First-principles data

Q: What does HSE06+D3(BJ) give for Nb2MoS2Se4 (P3m1) (+2.4% uniaxial strain along [11-20])?
A: The calculated E_gap is 0.00 eV.

Task: estimate the HSE06 result for Ti3Si5Ge (C2, No. 5) (-0.75% uniaxial strain along [100]).
Answer: calculated E_gap 0.00 eV

Task: estimate the PBEsol+DMFT result for V2W7 (P-3m1, No. 164).
Answer: calculated E_gap 0.00 eV

Task: estimate the CAM-B3LYP result for C31H19N3 (Cc, No. 9) (-0.5% biaxial strain in the (001) plane).
Answer: calculated E_gap 5.98 eV

Q: What does HSE06 give for HfZnGa (P63/mmc, No. 194) (on the lattice of TiZnGa)?
A: The calculated E_gap is 0.00 eV.

Task: estimate the r2SCAN result for AgNa2AsS4 (Pmn21).
Answer: calculated E_gap 1.91 eV

Task: estimate the HSEsol result for ZnSnN2 (P21/c).
Answer: calculated E_gap 1.30 eV

Task: estimate the HSE06 result for MoWRu6Ge8 (R3).
Answer: calculated E_gap 0.00 eV

Q: What does r2SCAN give for Ca2N (R-3m)?
A: The calculated E_gap is 0.00 eV.

Task: estimate the TASK result for TiSe3 (titanium triselenide) (Cmcm, No. 63) (-1.2% biaxial strain in the (010) plane) (remark: doubtful: so small a gap may close between the k-points).
Answer: calculated E_gap 0.05 eV

Q: What does PBEsol give for AgNi2IO6 (R3) (+1% biaxial strain in the (0001) plane) (remark: not the ground state)?
A: The calculated E_gap is 0.00 eV.

Task: estimate the DD-PBE0 result for YGeTaO6 (P-31c).
Answer: calculated E_gap 5.81 eV

Q: What does GW (G0W0@PBE) give for MgZrO3 (magnesium zirconate) (P4mm, No. 99)?
A: The calculated E_gap is 3.61 eV.

Task: estimate the PBEsol result for Cu4Co8Sn3Si (R-3m, No. 166) (at 4 GPa).
Answer: calculated E_gap 0.00 eV

Task: estimate the HSE06 result for ScMn2Ga4 (I4/mmm).
Answer: calculated E_gap 0.00 eV

Q: What does LDA give for BiSe2 (P-1)?
A: The calculated E_gap is 0.28 eV.

Task: estimate the GW (G0W0@PBEsol) result for ZrTa3O6 (R-3, No. 148).
Answer: calculated E_gap 1.95 eV

Task: estimate the N12 result for cubic calcium metasilicate perovskite (Pm-3m, No. 221) (at 3 GPa).
Answer: calculated E_gap 4.67 eV

Q: What does r2SCAN give for RaAs2O6 (P-31m, No. 162) (+2.4% uniaxial strain along [1-100], other dimensions held)?
A: The calculated E_gap is 3.67 eV.

Task: estimate the QSGW result for chalcopyrite MgSiAs2 (I-42d) (+2.25% shear strain between [100] and [001]).
Answer: calculated E_gap 1.95 eV
In the lab, unstrained MgSiAs2 (I-42d) shows an optical gap of 1.83 eV (at an unstated temperature).

Task: estimate the PBEsol+D3(BJ) result for ZnGaAlS4 (I-4, No. 82) (-1.2% biaxial strain in the (001) plane).
Answer: calculated E_gap 2.85 eV

Q: What does r2SCAN+D3(BJ) give for ZnSeO4 (zinc selenate) (I41/a, No. 88) (+1.5% uniaxial strain along [100], other dimensions held)?
A: The calculated E_gap is 2.72 eV.

Task: estimate the r2SCAN result for SnGe (Amm2, No. 38).
Answer: calculated E_gap 0.00 eV

Q: What does GW (G0W0@r2SCAN) give for SrLa2SnO6 (R3) (-1% biaxial strain in the (0001) plane)?
A: The calculated E_gap is 5.41 eV.